DFT results

ordered Sn$_{0.1}$Si$_{0.4}$Ge$_{0.5}$ (Cm)
functional: DFT-r2SCAN
a-axis length: 13.24 Å
b lattice parameter: 3.997 Å
cell length c: 9.793 Å
density ρ: 4.369 g/cm³
mean nearest-neighbour distance: 2.417 Å
β (conventional cell): 119.4 deg

ZnSnS$_{2}$ (P4mm)
functional: optB88-vdW
mean atomic volume: 23.9 Å³/atom

MgZn$_{3}$P$_{2}$S (P4/mmm)
functional: LAK
electronic DOS in a window of about ±0.2 eV centered on the Fermi energy: 0.293 states/eV per atom

VAl$_{3}$O$_{6}$ (R3), biaxially strained by -3% in the (0001) plane, cell otherwise fixed
functional: PET-OMat-S (machine-learned potential)
strain energy per atom: 31.15 meV/atom
mean in-plane stress (negative in compression): -19.27 GPa

LaLuO3 (P3m1), -0.75% biaxial strain in the (0001) plane
functional: DFT-PBEsol
strain energy per atom: 1.506 meV/atom
mean in-plane stress (negative in compression): -2.143 GPa

wurtzite GaN (P63mc), at 10 GPa
functional: DFT-PBEsol
mean atomic volume: 10.8 Å³/atom
observed: GaN (P63mc) at ambient pressure: volume = 11.52 Å³/atom (diffraction)

ordered MoSe$_{1.5}$S$_{0.5}$, sheet
functional: DFT-PBEsol
remark: doubtful
E$_{vac}$ − E$_{CBM}$: 4.07 eV

ordered Mg$_{0.5}$Zn$_{0.5}$O (R$\bar{3}$m), [0001] axis strained uniaxially by -2%
functional: DFT (LDA)
calculated band gap E$_{g}$: 2.35 eV
observed: Mg0.5Zn0.5O (alloy, P63mc): band gap = 4.5 eV (film)

TiCr$_{2}$O$_{6}$ (P4$_{2}$/mnm)
functional: PBE+U
mean atomic volume: 10.2 Å³/atom

CdF$_{2}$ (P4$_{2}$/mnm), under 2.5 GPa
functional: GLLB-SC
calculated band gap E$_{g}$: 5.78 eV
observed: CdF2 (Fm-3m) at ambient pressure: band gap = 8.0 eV (approximate)

10H-SiC (P3m1), +1% uniaxial strain along [0001]
functional: GFN1-xTB (tight binding)
hole effective mass (harmonic mean over directions): 1.015 m_0
strain energy per atom: 1.477 meV/atom
uniaxial normal stress (compression negative): 4.175 GPa
observed: unstrained SiC (α, P63mc): hole mass = 1 m_e (weighted average)

AgNiAsBr (R3m), at 6 GPa
functional: DFT-PBE
electronic DOS in a window of about ±0.2 eV centered on the Fermi energy: 0.602 states/eV per atom
mean magnitude of the group velocity on the Fermi surface: 3.512 10⁵ m/s

SnPbSi (P3m1)
functional: MS2
remark: doubtful: it includes the strain energy of another functional's geometry
formation energy per atom: 0.39 eV/atom

MnVAs$_{2}$Br$_{2}$ (Pm), under 1.5 GPa
functional: DFT-PBEsol
a-axis length: 5.690 Å
b lattice parameter: 3.395 Å
cell length c: 6.036 Å
density ρ: 5.918 g/cm³
mean nearest-neighbour distance: 2.419 Å
shortest As nearest-neighbour distance: 2.345 Å

TiSSe, sheet, with the lattice vectors of MoSSe
functional: DFT (LDA)
electronic DOS in a window of about ±0.2 eV centered on the Fermi energy: 0.472 states/eV per atom

MoWTe4 (P-6m2), at 3 GPa
functional: PBE+D3(BJ)
mean atomic volume: 22.8 Å³/atom

ordered Ni$_{2}$Ge$_{0.5}$Si$_{0.5}$ (P$\bar{6}$m2)
functional: DFT-PBEsol
electronic DOS in a window of about ±0.2 eV centered on the Fermi energy: 0.613 states/eV per atom

YIn$_{2}$N$_{3}$ (P$\bar{3}$m1)
functional: DFT-PBE
lowest q = 0 optical phonon frequency ν$_{opt}$ (minus sign if imaginary): 93.20 1/cm

CdGa$_{2}$O$_{4}$ (Cc)
functional: DFT (LDA)
hole effective mass (harmonic mean over directions): 0.875 m_0

1T-TiS$_{2}$, under biaxial strain of +1% in the (0001) plane
functional: DFT-HSE06
calculated minimum direct band gap: 1.113 eV

Ge$_{2}$SnN$_{4}$ (Cc)
functional: DFT-PBE
remark: doubtful
hole effective mass (harmonic mean over directions): 1.516 m_0

Pd2Ni2GeSi (P-6m2)
functional: MACE-MPA-0 (machine-learned potential)
mean atomic volume: 13.1 Å³/atom

wurtzite MgS (P63mc)
functional: PET-OMAD-S (machine-learned potential)
mean atomic volume: 22.5 Å³/atom
observed: MgS (Fm-3m): volume = 17.61 Å³/atom (diffraction)

TlGaS$_{2}$ (P$\bar{6}$m2)
functional: HSE06@PBE
calculated minimum direct band gap: 0.904 eV
observed: TlGaS2 (monoclinic, C2/c): smallest direct gap = 2.62 eV (single crystal, low temperature, exciton peak plus estimated exciton binding energy, exciton absorption)